PET-MAD-S 1.6 (machine-learned potential) run on Ru7Pt3 [Amm2] (remark: without LO-TO splitting) finished: top optical phonon = 238 cm-1
DFT (PBEsol) run on alpha-silicon nitride, (0001) biaxial strain, ε = -0.8% (remark: without LO-TO splitting) finished: top optical phonon = 1024 cm-1; vs observed: unstrained Si3N4 (P31c): highest zone-centre phonon 1034 cm⁻¹ (powder, Raman spectroscopy at room temperature)
rigid-ion Morse (force field) run on orthorhombic barium titanate (remark: doubtful) finished: volume = 12.8 Å³/atom; vs observed: volume 12.85 Å³/atom (diffraction)
PBE+U run on BaMn2Ge2O8 [P-1] finished: volume = 15.9 Å³/atom
DFT (PBEsol) run on Cd2HgZnS4 [P3m1], P3m1 order with 20% unlike pairs finished: volume = 23.5 Å³/atom
rev-vdW-DF2 run on WSnS4 [P-6m2] finished: density = 5.944 g/cm³, mean distance to the nearest neighbour = 2.511 Å, lattice constant a = 3.379 Å, lattice constant c = 12.17 Å, mean distance from the S site to its 3 nearest neighbours = 2.511 Å
DFT (PBEsol) run on PtNiCu6 [P4/mmm] finished: elastic constant C33 = 236.0 GPa, elastic constant C44 = 108.9 GPa, Poisson's ratio (Hill average) = 0.353, longitudinal speed of sound in a polycrystal = 5.012 km/s, transverse speed of sound in a polycrystal = 2.390 km/s, elastic Debye temperature = 353.1 K
DFT (r2SCAN) run on CdAs2 (cadmium diarsenide) [Pna21] (remark: without LO-TO splitting) finished: top optical phonon = 263 cm-1
DFT (PBEsol) run on Ni3S4 (trinickel tetrasulfide) [Fd-3m] finished: density of states within about 0.4 eV of the Fermi level = 0.606 states/eV per atom
WC run on HfZr2TiSi4 [Pm], (001) biaxial strain, ε = +1% finished: density of states within about 0.2 eV of the Fermi level = 0.282 states/eV per atom
DFT (LDA) run on Ta2O5 (tantalum pentoxide) [Pbam] finished: computed smallest direct gap = 2.932 eV; vs observed: Ta2O5 (Amm2): band gap 4.0 eV (powder, diffuse reflectance)
optB88-vdW run on ScV2N2Br [P-6m2] finished: density of states within about 0.2 eV of the Fermi level = 0.777 states/eV per atom
SevenNet-0 (machine-learned potential) run on C40 vanadium disilicide [P6422], uniaxial strain ∥ [11-20]: -2.4% finished: volume = 12.7 Å³/atom; vs observed: unstrained VSi2 (P6422): volume 12.82 Å³/atom (diffraction)
HSE06@PBE run on BaAl2ZrO6 [R32], pressure: 4 GPa finished: computed band gap = 4.98 eV
MACE-MPA-0 (machine-learned potential) run on Ba2TiSnO6 [P4/mmm], under uniaxial strain of +2% in the [001] direction, other dimensions fixed finished: energy relative to the unstrained cell = 4.013 meV/atom, uniaxial stress, positive in tension = 4.490 GPa
DFT (PBE) run on BaMnF4 (barium manganese fluoride) [Cmc21], alternating spin-up and spin-down (001) planes finished: net moment = 0.00 μB/atom
DFT (PBEsol) run on Ni4AgCuSn2 [R3m] finished: volume = 13.6 Å³/atom
DFT (PBEsol) run on 4H-Ag [P63/mmc] finished: lowest optical phonon at the zone centre (negative if imaginary) = 52.55 cm⁻¹
DFT (PBEsol) run on D019 Fe3Sn [P63/mmc] finished: density of states within about 0.2 eV of the Fermi level = 0.653 states/eV per atom, spin polarisation near the Fermi level = -2.25 %, largest spin moment on one atom = 2.299 μB; vs observed: ordered moment 2.27 μB (D0_19, for Fe, 77 K)
HSE06@PBE run on cubic perovskite rubidium germanium iodide, using the CsGeI3 cell parameters finished: computed band gap = 0.91 eV
PBE0 run on WSiGe [P3212], -0.75% uniaxial strain along [0001] (remark: doubtful: the run may have ended in a false, metastable or unconverged electronic or spin state) finished: computed band gap = 0.00 eV
PET-OMAD-S (machine-learned potential) run on K2SeBr6 (potassium hexabromoselenate) [Fm-3m], (001) biaxial strain, ε = -1% finished: volume = 30.5 Å³/atom; vs observed: unstrained K2SeBr6 (Fm-3m): volume 30.91 Å³/atom (diffraction)
hybrid DFT (HSE06) run on Y2O3 (yttrium oxide) [P-4m2] finished: computed band gap = 3.08 eV; vs observed: Y2O3 (cubic, Ia-3): band gap 5.6 eV
DFT (PBE) run on MgFe20Al2B6 [Fm-3m] finished: net moment = 1.34 μB/atom
GW (G0W0 from PBE) run on rock-salt CaTe [Fm-3m], -2% uniaxial strain along [001] finished: computed band gap = 2.68 eV; vs observed: unstrained CaTe (Fm-3m): optical gap 4.1 eV
DFT (PBE) run on Co3NiTe4 [P2/m], using the Co3PdTe4 cell parameters finished: mean distance to the nearest neighbour = 2.649 Å, mean distance from the Ni site to its 8 nearest neighbours = 2.712 Å
r²SCAN+rVV10 run on ordered AlSe0.5S0.5 [P-6m2] (remark: without LO-TO splitting) finished: top optical phonon = 485 cm-1
DFT (PBEsol) run on LaTaO4 (lanthanum tantalate) [P21/c] finished: computed band gap = 2.74 eV
HSE06@PBE run on B6N5Sb [R32] finished: computed band gap = 1.53 eV
PET-OMat-S (machine-learned potential) run on TaWN2 [P3m1], uniaxial strain ∥ [0001]: +1% finished: volume = 12.6 Å³/atom
MACE-MPA-0 (machine-learned potential) run on Ce2ZrO6 [Immm], (100) biaxial strain, ε = +0.5% finished: energy relative to the unstrained cell = 0.534 meV/atom, mean in-plane stress, positive in tension = 1.337 GPa
DFT (PBEsol) run on ordered In0.25Al0.75N [P3m1], -1.5% biaxial strain in (0001), no Poisson relaxation finished: lowest optical phonon at the zone centre (negative if imaginary) = 91.99 cm⁻¹, mean electronic relative permittivity = 5.316